How well do first-principles methods describe C5H5BClNO2 (P21/c)?

Volume
- calculated, r2SCAN+rVV10: 10.63 Å³/atom
- measured: 11.15 Å³/atom (120 K, diffraction)